Simulation summary

Q: What does PBEsol+D3(BJ) give for kesterite copper zinc tin selenide (-3% uniaxial deformation along [001], cell otherwise fixed)?
A: The theoretical band gap is 0.00 eV.
When unstrained Cu2ZnSnSe4 (kesterite, I-4) is measured, the band gap is 1.0 eV (approximate value).

Task: estimate the r2SCAN+rVV10 result for HgMn₂SeTe₂ (Cm, no. 8) (remark: not the ground state; doubtful: it includes the strain energy of another functional's geometry).
Answer: energy of formation -0.48 eV/atom

Task: estimate the PBEsol result for CGe12Si3 (P3m1).
Answer: energy of formation 0.18 eV/atom

Task: estimate the PBEsol result for MnP-type WP (Pnma).
Answer: electron-phonon coupling constant λ 0.430 and electrons' mean free path at 300 K 4.933 nm
Measurements on it find an electron–phonon coupling constant of 0.453 (single crystal, by McMillan's formula, McMillan formula).

Task: estimate the HSE06 result for GePbSTe (Cm, no. 8).
Answer: volume 27.8 Å³/atom

Task: estimate the AM05 result for Mo₇Ti (P4/mmm, no. 123).
Answer: volume 15.2 Å³/atom

Task: estimate the PBEsol result for La₂Mg (Cmcm, no. 63).
Answer: lattice constant a 3.792 Å, lattice constant b 17.50 Å, lattice constant c 5.708 Å, density 5.296 g/cm³ and mean distance to the nearest neighbour 3.374 Å

Q: What does r2SCAN give for ZnO (zinc monoxide) (biaxial ε_∥ = -1.5%, (10-10) plane)?
A: The lowest optical phonon at the zone centre (negative if imaginary) is 89.41 cm⁻¹, the mean lattice thermal conductivity at 300 K is 48.28 W/(m K), the lattice thermal conductivity across the c axis at 300 K is 46.10 W/(m K), the lattice thermal conductivity along the c axis at 300 K is 52.64 W/(m K) and the mean lattice thermal conductivity at 300 K with a single isotope of each element is 53.71 W/(m K).
Experiment gives unstrained ZnO (P63mc) a thermal conductivity of 54 W/(m K) (single crystal, along c, 300 K). Experiment gives unstrained ZnO (wurtzite, P63mc) a thermal conductivity of 0.54 W/(cm K) (300 K) and a thermal conductivity of 60 W/(m K) (in the basal plane).